PBEsol predicts that ordered AlP0.75Sb0.25 (space group No. 8) (+1.2% shear strain between [010] and [001]) has an E(ε) − E(0) of 0.440 meV atom⁻¹ and a shearing stress of 0.523 GPa.
PBE+D3(BJ) gives InBi3Te3 (space group R3m) (+1% biaxial strain in the (0001) plane) (remark: doubtful: the average over energy may be far from the value at the Fermi level itself, and can even change the other way) a D(E) averaged from about 0.2 eV below to about 0.2 eV above EF of 0.529 states/eV per atom.
PBE+rVV10L gives TaNb3W4Mo4 (space group Cm) a calculated bandgap of 0.00 eV.
RPBE predicts that Rh2NiCu2Al5 (space group C2/m) (+1.6% uniaxial strain along [010]) has a D(E) averaged from about 0.2 eV below to about 0.2 eV above EF of 0.336 states/eV per atom, an E(ε) − E(0) of 2.285 meV atom⁻¹ and a stress along the uniaxial loading direction (positive for tension) of 3.135 GPa.
LDA predicts that Sn2GeSi (space group P3m1) (+1% uniaxial strain along [0001]) (remark: doubtful) has an E(ε) − E(0) of 0.843 meV atom⁻¹.
r2SCAN gives NaSrIn3P4 (space group No. 215) (+1% biaxial strain in the (001) plane) a V/N of 28.0 Å³ per atom.
PBE+U gives SmGd3Al4O12 (space group No. 6) a heat of formation of -3.69 eV/atom.
PET-MAD-S 1.6 (machine-learned potential) predicts that MgCd3Zn2S6 (space group No. 156) has an isotropic shear modulus μ (Hill approximation) of 20.25 GPa, an isotropic Young's modulus in the Voigt–Reuss–Hill (VRH) scheme of 54.83 GPa, a C11 of 88.22 GPa, a C12 of 50.04 GPa, a C13 of 43.52 GPa and a C33 of 115.2 GPa.
PBE predicts that ScBN2 (space group P3m1) (remark: doubtful: the cell is unstable against strain in DFT) has a C11 of -16730 GPa, a C12 of 17020 GPa, a C13 of 140.1 GPa, a C33 of 392.4 GPa and a C44 of -1644 GPa.
LDA gives TiInO3 (space group No. 161) an a of 5.417 Å, a c-axis length of 13.00 Å, a mass density of 6.355 g cm⁻³ and a mean NN distance of 1.996 Å.
PBEsol predicts that Ti3ZrNb2N6 (space group P3m1) has a heat of formation of -1.72 eV/atom.
HSE06@PBE predicts that MgZn5O6 (space group No. 146) (+1% biaxial strain in the (0001) plane) has a calculated minimum vertical band gap of 2.828 eV.
PET-OMat-S (machine-learned potential) predicts that spinel CdIn2O4 (+0.75% biaxial strain in the (110) plane) has a V/N of 14.6 Å³ per atom. Measurements on unstrained CdIn2O4 (Fd-3m) find a volume of 13.75 Å³/atom (diffraction).
AM05 gives Li3As (space group No. 194) (remark: doubtful: it includes the strain energy of another functional's geometry) a heat of formation of -0.67 eV/atom. Experimentally, it has a formation enthalpy of -340 kJ/mol.
PBE gives V2Al3C4 (space group P63/mmc) a max. atomic spin moment ms of 0.000 μ_B.
PBE predicts that Nb3WNi4Si4 (space group Pm) has a D(E) averaged from about 0.4 eV below to about 0.4 eV above EF of 0.567 states/eV per atom.